DFT results

With MS2, we obtain for PtCu (space group Pm-3m, #221) a calculated bandgap energy of 0.0 eV. Calculations on NaInClI (space group P4/mmm) (on the lattice of NaAgClI) with PBE yield a calculated bandgap energy of 0.0 eV. Calculations on BiTeCl (space group P6_3mc, #186) with HSEsol yield a calculated bandgap energy of 1.7 eV. Experimentally, it has a band gap of 0.77 eV (an absorption edge that doping may raise slightly, at 5 K, by infrared transmission, on thin flakes). Calculations on LiBeAs (space group P4/nmm, #129) (+1% uniaxial strain along [100]) with LDA yield a calculated bandgap energy of 0.9 eV. With PBE, we obtain for ZrPCl (space group P3m1, #156) (-1.2% biaxial strain in the (0001) plane) a calculated bandgap energy of 1.6 eV. With GW (G0W0 from PBE), we obtain for half-Heusler TiCoSb (-1.2% biaxial strain in the (111) plane) a calculated bandgap energy of 1.4 eV. With r²SCAN, we obtain for AlSb (+1% uniaxial strain along [111]) (remark: doubtful: the k-points may have missed a band edge, or a crossing of bands) a calculated bandgap energy of 1.5 eV. Measurements on unstrained AlSb (F-43m) find a band gap of 1.6 eV (300 K). With HSE06, we obtain for AgTe (space group P63/mmc) a calculated bandgap energy of 0.0 eV. Measurements on AgTe (orthorhombic, Pnma) find a band gap of 0.73 eV. Calculations on GeSiN2O (space group Cm, #8) (-0.8% biaxial strain in the (100) plane) with PBE yield a calculated bandgap energy of 3.4 eV. Calculations on K3ErI6 (space group Fm-3m) with PBE yield a calculated bandgap energy of 0.0 eV. With GW (G0W0 from PBE), we obtain for Sr3O2Se (space group P-3m1, #164) a calculated bandgap energy of 3.2 eV. Calculations on Cs3BrI2 (space group I4/mmm, #139) with GW (G0W0 from PBE) yield a calculated bandgap energy of 6.2 eV. Calculations on Ge2SnMgO4 (space group P4mm, #99) with HSE06@PBE yield a calculated bandgap energy of 2.1 eV. With B3LYP, we obtain for layered hexagonal AlN (space group P63/mmc) (+1.2% uniaxial strain along [0001]) a calculated bandgap energy of 5.1 eV. When unstrained AlN (wurtzite, P63mc) is measured, the band gap is 6.2 eV (298 K). With LDA, we obtain for Ba2TiSnO6 (space group P4/mmm, #123) (-1% biaxial strain in the (110) plane) a calculated bandgap energy of 1.7 eV. With PBE, we obtain for Hg4SnGeSe8 (space group C2) (+3.6% uniaxial strain along [010]) a calculated bandgap energy of 0.3 eV.